{"compound": "strontium aluminate", "space_group": "P21, monoclinic", "system": "(010) plane strained biaxially by -0.5%", "experimental value": "unstrained SrAl2O4 (P21): refractive index 1.663 (at 589 nm, greatest principal value)", "method": "r2SCAN", "onset energy of strong light absorption (abs. coeff. 10/μm) [eV]": 6.408, "reflectivity at 589 nm [%]": 6.350, "refractive index n (λ = 589 nm)": 1.674, "optical constant k at λ = 589 nm": 0.000, "refractive index n (λ = 193 nm)": 1.998, "optical constant k at λ = 193 nm": 0.155}
{"compound": "Zr2CoNiSi2", "space_group": "C2/m, monoclinic", "system": "uniaxial [100] strain of -0.75%", "method": "PET-OMat-S (machine-learned potential)", "V/N [A^3/atom]": 14.9}
{"compound": "Ca2La2CuAgO8", "space_group": "Amm2, orthorhombic", "method": "MACE-MPA-0 (machine-learned potential)", "enthalpy of formation [eV/atom]": -2.23}
{"compound": "W2NbSe4Te2", "space_group": "P3m1, trigonal", "method": "LDA", "remark": "doubtful: it includes the strain energy of another functional's geometry", "enthalpy of formation [eV/atom]": -0.49}
{"compound": "SeOH2", "space_group": "Pca21", "method": "rev-vdW-DF2", "enthalpy of formation [eV/atom]": -0.40}
{"compound": "lithium potassium tungstate", "space_group": "I-4, tetragonal", "method": "r2SCAN", "V/N [A^3/atom]": 19.1}
{"compound": "Ni3Mo2Al", "space_group": "P4/mmm, tetragonal", "method": "HSE06", "lowest q = 0 optical phonon frequency ν_opt (minus sign if imaginary) [cm-1]": 109.5}
{"compound": "CuAlSe2", "space_group": "R3m", "method": "GAM", "remark": "doubtful: it includes the strain energy of another functional's geometry", "enthalpy of formation [eV/atom]": -0.11}
{"compound": "ordered Hg0.25Mg0.75Se0.75Te0.25", "space_group": "P3m1, trigonal", "method": "PBEsol", "lowest q = 0 optical phonon frequency ν_opt (minus sign if imaginary) [cm-1]": 22.59}
{"compound": "TaNb2W4Ru", "space_group": "R-3m", "method": "BLYP", "remark": "doubtful: it includes the strain energy of another functional's geometry", "enthalpy of formation [eV/atom]": 0.01}
{"compound": "wurtzite zinc sulfide", "system": "wurtzite-type initial configuration", "experimental value": "volume 19.81 Å³/atom (diffraction)", "method": "PET-OMAD-S (machine-learned potential)", "V/N [A^3/atom]": 19.2}
{"compound": "Ni3InSnS2", "space_group": "R-3m, rhombohedral", "system": "(0001) plane strained biaxially by -0.75%", "method": "PBEsol+DMFT", "largest long-lived d-shell local moment in the paramagnetic state [Bohr magnetons]": 0.060, "largest instantaneous d-shell magnetic moment [Bohr magnetons]": 0.982, "quasi-particle mass in units of the bare band mass": 1.213}
{"compound": "MgPbSn2Te4", "space_group": "Cmmm", "method": "LDA", "remark": "doubtful: it includes the strain energy of another functional's geometry", "E − E(P2/m ordering) [meV/atom]": -18.17}
{"compound": "CaYFe2O5", "space_group": "P4/mmm, tetragonal", "method": "HSE06", "bulk modulus [GPa]": 149}
{"compound": "EuCuAs", "space_group": "P4/nmm, tetragonal", "method": "BEEF-vdW", "remark": "doubtful: it includes the strain energy of another functional's geometry", "enthalpy of formation [eV/atom]": -0.72}
{"compound": "Hg6S3Se2Te", "space_group": "R3m", "method": "Stillinger-Weber (force field)", "second-order elastic constant C44 [GPa]": 18.02, "polycrystalline Poisson's ratio ν (Hill average)": 0.348, "longitudinal wave speed cL in a polycrystal [km/s]": 3.189, "transverse acoustic velocity vT in polycrystalline form [km/s]": 1.538, "θD^el [K]": 170.9}